## AgPt$_{2}$AsO$_{4}$ [Immm]
MACE-MPA-0 (machine-learned potential) results
remark: doubtful: it relaxed to a cell whose proportions differ from the given one's by over 8%
V/N: 12.6 Å3/atom

## As$_{3}$Ga$_{3}$N$_{4}$Sb$_{2}$ [P3m1], at a pressure of 1 GPa
r2SCAN+rVV10 results
V/N: 16.7 Å3/atom

## Ge5S2Se3 [C2/m]
r2SCAN+rVV10 results
V/N: 20.9 Å3/atom

## Pb$_{3}$Ti$_{2}$SnO$_{9}$ [P4/mmm]
PBEsol results
V/N: 12.5 Å3/atom

## ScIn$_{2}$AlO$_{6}$ [R3], at a pressure of 10 GPa
PET-OMat-S (machine-learned potential) results
V/N: 11.1 Å3/atom

## Pb$_{3}$CdSe$_{2}$Te$_{2}$ [R3m]
GFN1-xTB (tight binding) results
V/N: 27.6 Å3/atom

## RuNiAl$_{2}$ [P4mm], uniaxially strained by +0.5% along [001]
TPSS results
V/N: 12.7 Å3/atom

## zinc-blende SnGe
GFN1-xTB (tight binding) results
V/N: 28.3 Å3/atom

## NbSbO$_{5}$ [Cc], -2.4% (001) biaxial strain
MACE-MPA-0 (machine-learned potential) results
V/N: 12.0 Å3/atom

## WPt$_{6}$Al$_{6}$ [Cm], -3% (001) biaxial strain
PBEsol results
V/N: 15.5 Å3/atom

## TiO$_{2}$ [P3$_{2}$21]
LDA results
V/N: 19.1 Å3/atom
lab value: TiO2 (P42/mnm): volume 10.41 Å³/atom (diffraction)

## TiMoN$_{2}$ [P$\bar{6}$], uniaxially strained by -1.5% along [1$\bar{1}$00]
PET-OMat-S (machine-learned potential) results
V/N: 10.5 Å3/atom

## Nb$_{4}$TaC$_{2}$N$_{3}$ [P$\bar{6}$m2]
MACE-MPA-0 (machine-learned potential) results
V/N: 11.2 Å3/atom

## In3AlNSb3 [Pmm2], -1% biaxial strain in the (001) plane
PBE+D3(BJ) results
V/N: 27.8 Å3/atom

## HfZrO$_{4}$ [P2$_{1}$/m], uniaxially strained by -0.5% along [100]
PET-OMat-S (machine-learned potential) results
V/N: 11.4 Å3/atom

## PbZr$_{3}$O$_{4}$F$_{6}$ [Fm$\bar{3}$m], +1.5% (001) biaxial strain
CHGNet 0.3.0 (machine-learned potential) results
V/N: 12.3 Å3/atom

## YSc2N3 [P-3m1]
PBE results
V/N: 12.6 Å3/atom

## RbGeBr$_{2}$I [P4/mmm]
PBE results
V/N: 36.9 Å3/atom

## ZrCl$_{3}$ [P6$_{3}$/mcm], +0.8% (0001) biaxial strain
rev-vdW-DF2 results
V/N: 26.9 Å3/atom
lab value: unstrained ZrCl3 (C2/m): volume 40.84 Å³/atom (diffraction)

## PtPd$_{4}$CoSi$_{3}$ [Pm]
PBEsol results
V/N: 13.6 Å3/atom

## CoAg2Cu2 [R3m]
MACE-MPA-0 (machine-learned potential) results
V/N: 14.4 Å3/atom

## SrAlSiH [P3m1]
PET-OMAD-S (machine-learned potential) results
V/N: 18.4 Å3/atom

## Sc3YIn2Ga3Sb9 [P31m]
MACE-MPA-0 (machine-learned potential) results
V/N: 26.5 Å3/atom

## Cs$_{2}$Rb$_{4}$Mn$_{2}$O$_{5}$ [C2/m]
PBE+U results
V/N: 25.9 Å3/atom

## Ag$_{3}$Ga$_{4}$ [Amm2]
PBE results
V/N: 18.5 Å3/atom

## Na$_{2}$OsO$_{4}$ [P$\bar{6}$2m], -3.6% (0001) biaxial strain
PBE results
V/N: 11.7 Å3/atom

## Mn$_{6}$ZnGeC$_{2}$ [P4/mmm]
PBEsol results
V/N: 10.7 Å3/atom

## rhombohedral AlInGa2S6 [R3, No. 146], uniaxially strained by +3% along [11-20]
SevenNet-l3i5+D3(BJ) (machine-learned potential) results
V/N: 19.1 Å3/atom

## RuNi$_{3}$Si$_{4}$ [Pm], +0.5% (001) biaxial strain
PBE results
V/N: 12.7 Å3/atom

## SiGe [C2/c], at 0.5 GPa
PBEsol results
V/N: 21.3 Å3/atom

## Ga2AsP [Cm], -2% uniaxial strain along [001]
PET-OMat-S (machine-learned potential) results
V/N: 22.0 Å3/atom

## CdTiPAs [R3m], -2% (0001) biaxial strain
PET-MAD-S 1.6 (machine-learned potential) results
V/N: 24.5 Å3/atom